DFT results

Pb2ZrTaO6 (P4/mmm), -2.25% biaxial strain in the (001) plane by SevenNet-l3i5 (machine-learned potential) → strain energy 15.53 meV per atom, average in-plane stress (σxx + σyy)/2 (tensile > 0) -8.148 GPa
V2S2SeTe (P3m1), on the lattice of Mo2S2SeTe by DFT-HSE06 → net magnetic moment μ 0.35 μ_B/atom
SnSe2 (I-42d) by SevenNet-l3i5+D3(BJ) (machine-learned potential) → V/N 30.8 Å³ per atom [observed: SnSe2 (P-3m1): volume 25.74 Å³/atom (diffraction)]
Hf2Zr2S3Se5 (P3m1), +3% biaxial strain in the (0001) plane by HSE06@PBE → calculated lowest direct band-gap energy E_dir 2.035 eV
RhCo11 (Pmm2), at 10 GPa by DFT (LDA) → density of states within about 0.4 eV of the Fermi energy 1.321 states/eV per atom, spin polarisation near the Fermi level -1.48 %, maximum local spin moment 1.556 Bohr magnetons
Ba2YInSe5 (Cmc2_1), +1% biaxial strain in the (001) plane, other dimensions held by DFT-PBEsol → harmonic average of the effective mass of holes over crystal directions 0.458 m0, strain energy 1.510 meV per atom, average in-plane stress (σxx + σyy)/2 (tensile > 0) 0.873 GPa
TaNbWC3 (P3m1), -0.75% uniaxial strain along [0001] by PET-OMAD-S (machine-learned potential) → V/N 10.7 Å³ per atom
LaMg2 (Fd-3m), on the lattice of LaAl2 by DFT-r2SCAN → density of states within about 0.2 eV of the Fermi energy 0.568 states/eV per atom
In2AlAsSb2 (P3m1), +1% biaxial strain in the (0001) plane by DFT-r2SCAN → strain energy 2.060 meV per atom, average in-plane stress (σxx + σyy)/2 (tensile > 0) 1.059 GPa
fluorite-type PtSn2 by DFT-PBEsol (remark: without LO-TO splitting) → ω_max(Γ) 144 1/cm
BaSrTi2O6 (I4mm), +4.5% uniaxial strain along [100], other dimensions held by DFT-PBEsol → CBM effective mass 0.60 m0
LiReO4 (Fd-3m) by DFT-r2SCAN (remark: doubtful) → CBM effective mass 3.77 m0
cubic perovskite RbCoF3 by DFT-PBEsol → V/N 13.6 Å³ per atom
KYZr2O6 (P4/mmm) by DFT-PBEsol → CBM effective mass 0.51 m0
HfGeN2 (P4/nmm) by DFT-PBE → density of states within about 0.2 eV of the Fermi energy 0.181 states/eV per atom
Ti2Mo2C3 (R3m) by DFT-r2SCAN → V/N 11.4 Å³ per atom
MgCd3O4 (P3m1), +0.5% uniaxial strain along [0001] by HSE06@PBE → calculated band gap 1.44 eV
HfSnSe4 (Cmmm) by DFT-HSE06 → calculated band gap 0.00 eV
LiGaS2 (P-3m1), +3% biaxial strain in the (0001) plane, other dimensions held by GW (G0W0 from PBE) → calculated band gap 2.54 eV [observed: unstrained LiGaS2 (Pna21): band gap 4.15 eV]
BaFCl (P4/nmm), -1.5% biaxial strain in the (100) plane, other dimensions held by GLLB-SC → CBM effective mass 0.54 m0
ordered Ge0.25Si0.75C (Pmm2) by MS2 (remark: doubtful: it includes the strain energy of another functional's geometry) → E_f 0.61 eV per atom
In3GaP4 (Amm2), -0.75% biaxial strain in the (001) plane by DFT-PBEsol → harmonic average of the effective mass of holes over crystal directions 0.138 m0, strain energy 0.875 meV per atom, average in-plane stress (σxx + σyy)/2 (tensile > 0) -0.750 GPa
CuMn2AsSe4 (Cm) by DFT (LDA) → maximum local spin moment 3.696 Bohr magnetons
monoclinic ZrO2 (P2_1/c), +1% uniaxial strain along [010] by rigid-ion Morse (force field) → V/N 11.8 Å³ per atom [observed: unstrained ZrO2 (P21/c): volume 11.70 Å³/atom (diffraction)]